compound; space group; case; theory; remark; result; measured
Hf2S4Se2Zr; Cm, monoclinic; -; r²SCAN+D3(BJ); -; hole mass (harmonic mean over directions) 0.365 m_e; -
AgSCO3F3; R-3; sheet, 2 layers; rev-vdW-DF2; -; hole mass (harmonic mean over directions) 1.692 m_e; -
CoGaMn(1 1 0) surface; I4mm, tetragonal; 6.3 Å film; DFT (PBEsol); -; net moment 1.26 μB per atom; -
AgMg3Sr4(1 1 0) surface; P4/mmm, tetragonal; 14.3 Å film; DFT (r2SCAN); -; density of states within about 0.2 eV of the Fermi level 0.839 states/eV per atom; -
Al2Ga3In3N8; C222, orthorhombic; -; DFT (r2SCAN); -; "lattice constant a 9.276 Å; lattice constant b 9.350 Å; lattice constant c 4.638 Å"; -
As2HgK2Na2(11-20) surface; R-3m, rhombohedral; 13.3 Å film; HISS; -; calculated band gap 1.20 eV; -
Ge2NiPdPt2; P3m1, trigonal; Cu-for-Pt substitution (next to 4 Ge, 3 Pd and 3 Pt), 1 in 12; hybrid DFT (HSE06); -; density of states within about 0.4 eV of the Fermi level 0.254 states/eV per atom; -
La2Ni4GeSb3; P-4m2; Bi substituting for Sb (4-fold site), 1 in 12; DFT (r2SCAN); -; substitution energy 0.92 eV; -
HfZr3Pd2; P4mm; Pt substituting for Pd (next to 8 Zr), 1 in 8; PET-OMAD-S (machine-learned potential); -; substitution energy -0.65 eV; -
AlAsGa2N2; Imm2, orthorhombic; -; DFT (r2SCAN); -; volume 14.3 Å³ per atom; -
Ga6AlAs7; R3; neutral As vacancy (site 3 of 3), 42-atom cell; DFT (PBEsol); doubtful; "net spin moment of the cell 0.234 μB; largest spin moment on one atom 0.035 μB"; -
InTi4; Immm, orthorhombic; -; hybrid DFT (HSE06); -; density of states within about 0.2 eV of the Fermi level 0.599 states/eV per atom; -
CaLa3Pt2; Pmc2_1, orthorhombic; neutral La on the Ca site, 24-atom cell, from the pure elements; DFT (r2SCAN); -; defect formation energy -0.16 eV; -
BaPdTe; P6_3/mmc, hexagonal; Y-for-Ba substitution, 1 in 8; DFT (PBEsol); -; calculated gap between filled and empty levels 0.000 eV; -
AlAs2Ga3Sb2; Amm2, orthorhombic; -; MACE-MPA-0 (machine-learned potential); -; bulk modulus 53 GPa; -
PSi; R3m, rhombohedral; -; HSE06+D3; -; "calculated smallest direct gap 2.791 eV; hole mass (harmonic mean over directions) 0.449 m_e"; PSi (Cmc21): band gap = 1.71 eV
InSe2V(11-20) surface; P-6m2, hexagonal; 4.9 Å film; DFT (PBEsol); -; work function 4.63 eV; -
GaMgSc; P-62m, hexagonal; -; SG4; -; calculated band gap 0.00 eV; -
BaPt2SrTe2; Imm2, orthorhombic; -; hybrid DFT (HSE06); -; energy of formation -1.31 eV per atom; -
β-O3Te; -; Zr-for-Te substitution, 1 in 8; HISS; -; "calculated widest gap near the Fermi level 3.087 eV; calculated gap between filled and empty levels 0.000 eV; net spin moment of the cell 2 μB; largest spin moment on one atom 0.206 μB"; undoped O3Te (VF3-type rhombohedral (phase I, beta-O3Te), R-3c): band gap = 3.25 eV (powder)
AgCo5Ti4(1 1 0) surface; P4/mmm, tetragonal; 6.3 Å film; DFT (PBEsol); -; density of states within about 0.2 eV of the Fermi level 0.790 states/eV per atom; -
AuTiZn2(1 1 0) surface; Fm-3m, cubic; 8.7 Å film; SG4; -; work function 4.32 eV; -
Au5Cu3Sn8; P3m1, trigonal; neutral interstitial N atom, 48-atom cell; DFT (PBEsol); -; density of states within about 0.4 eV of the Fermi level 0.355 states/eV per atom; -
AuPd2Sn4; R-3m, rhombohedral; -; PET-OMat-S (machine-learned potential); -; lowest optical phonon at the zone centre (negative if imaginary) 44.71 cm⁻¹; -
O12Y6Zr; R-3, rhombohedral; neutral missing O atom (next to 3 Y and 1 Zr), 38-atom cell; hybrid DFT (HSE06); -; density of states within about 0.4 eV of the Fermi level 0.517 states/eV per atom; -
Li2MgSi; F-43m, cubic; neutral Mg on the Li site (next to 4 Li and 4 Si), 64-atom cell, from the pure elements; LAK; doubtful: it includes the strain energy of another functional's geometry; defect formation energy 0.78 eV; -
SrRuGe3; I4mm; (100) surface, 8.9 Å film; DFT (r2SCAN); -; "mean distance to the nearest neighbour 2.585 Å; distance between the film's outermost nuclei 6.751 Å; shortest distance between two atoms 2.399 Å"; -
NiAl2; Immm; (100) surface, 4.7 Å film; hybrid DFT (HSE06); doubtful: it includes the strain energy of another functional's geometry; surface energy 1.64 J/m²; -
Ca2MgS3(11-20) surface; P-3m1, trigonal; 9.7 Å film; HISS; doubtful: it includes the strain energy of another functional's geometry; surface energy 0.97 J/m²; -
antiperovskite Ca3OSn; Pm-3m, cubic; Te-for-Sn substitution, 1 in 7; hybrid DFT (HSE06); doubtful: it includes the strain energy of another functional's geometry; substitution energy 0.60 eV; -
AlAs2GaIn4P4; Cm, monoclinic; -; DFT (LDA); doubtful: it includes the strain energy of another functional's geometry; energy of formation -0.27 eV per atom; -
Sr2UCu2S5; C2/m; -; MACE-MPA-0 (machine-learned potential); -; volume 21.9 Å³ per atom; -